DFT results

DFT (PBEsol) predicts that IrRhZnGa in F-43m has an elastic constant C44 of 116.8 GPa, a Drude plasma energy (mean over directions) of 6.352 eV, a resistivity times mean free path, ρλ (mean over directions) of 11.36 10⁻¹⁶ Ω m², a Poisson's ratio (Hill average) of 0.309, a longitudinal speed of sound in a polycrystal of 5.210 km/s and a transverse speed of sound in a polycrystal of 2.740 km/s. Measurements on Ba2LaRuO6 (P-1) find an ordered moment of 1.96 μB (powder, for Ru, neutron diffraction). GAM gives Ba2LaRuO6 in R-3 (remark: not the ground state) a largest spin moment on one atom of 2.116 μB. rev-vdW-DF2 predicts that Ruddlesden-Popper barium orthostannate in I4/mmm (-0.8% biaxial strain in the (001) plane) has a calculated smallest direct gap of 3.034 eV. PET-OMat-S+D3(BJ) (machine-learned potential) gives Na2AgCl3 in I4/mmm a volume of 21.3 Å³ per atom. hybrid DFT (HSE06) predicts that BaRh2GaAs in I4mm (-0.5% biaxial strain in the (100) plane) has a density of states within about 0.2 eV of the Fermi level of 0.203 states/eV per atom, an energy relative to the unstrained cell of 0.441 meV/atom and a mean in-plane stress, positive in tension of -0.654 GPa. revTPSS gives BaZrSe2 in P6_3/mmc a density of states within about 0.2 eV of the Fermi level of 0.747 states/eV per atom. rev-vdW-DF2 gives WAlS4 in C2/m a calculated band gap of 0.00 eV. hybrid DFT (HSE06) gives TiMoN2 in I4_1/amd (on the lattice of TiNbN2) a calculated band gap of 0.00 eV.